DFT results

HSE06 gives S5Sc4Se (#12) a calculated smallest valence-to-conduction band separation at the same k-point of 0.91 eV.
HSE06+D3 gives příbramite (CuSbSe2) (Pnma) a calculated smallest valence-to-conduction band separation at the same k-point of 1.47 eV, a density of 6.35 g cm⁻³ and an energy above the convex hull of competing phases of -17 meV/atom.
HSE06 predicts that LaLuO8P2 (#119) has a calculated smallest valence-to-conduction band separation at the same k-point of 7.56 eV, a calculated band gap with SOC of 7.56 eV, a density of 5.49 g cm⁻³ and an energy above the convex hull of competing phases of 51 meV/atom.
HSE06 gives AlGa3O6 (#2) a calculated smallest valence-to-conduction band separation at the same k-point of 4.66 eV and a calculated band gap with SOC of 4.63 eV. In experiments on Al0.5Ga1.5O3 (alloy, monoclinic beta, C2/m), the band gap is 5.15 eV (film, XPS energy loss onset).
HSE06 gives BaO6SrWZn (#82) a calculated smallest valence-to-conduction band separation at the same k-point of 4.61 eV and a calculated band gap with SOC of 4.47 eV. In the lab, BaO6SrWZn (Fm-3m) shows a band gap of 3.5 eV (powder, 295 K, diffuse reflectance).
r²SCAN+rVV10 predicts that Cu3GaK2Se4 (#21) has a calculated smallest valence-to-conduction band separation at the same k-point of 0.97 eV.
HSE06 gives LaNiO6RuSr (#7) a calculated smallest valence-to-conduction band separation at the same k-point of 2.67 eV.
HSE06 predicts that rhombohedral Al4C3 has a calculated smallest valence-to-conduction band separation at the same k-point of 2.89 eV.
r²SCAN+rVV10 gives LiNdOTe (P4/nmm) (remark: 4f levels left out) a calculated smallest valence-to-conduction band separation at the same k-point of 2.72 eV.
HSE06 gives PbCl2-type S2Th (#62) a calculated smallest valence-to-conduction band separation at the same k-point of 1.68 eV.
HSE06+D3 gives COS (#160) a calculated smallest valence-to-conduction band separation at the same k-point of 6.24 eV, a density of 1.54 g cm⁻³ and an energy above the convex hull of competing phases of 197 meV/atom.
HSE06 gives AlBeGaTe4 (#82) a calculated smallest valence-to-conduction band separation at the same k-point of 2.45 eV.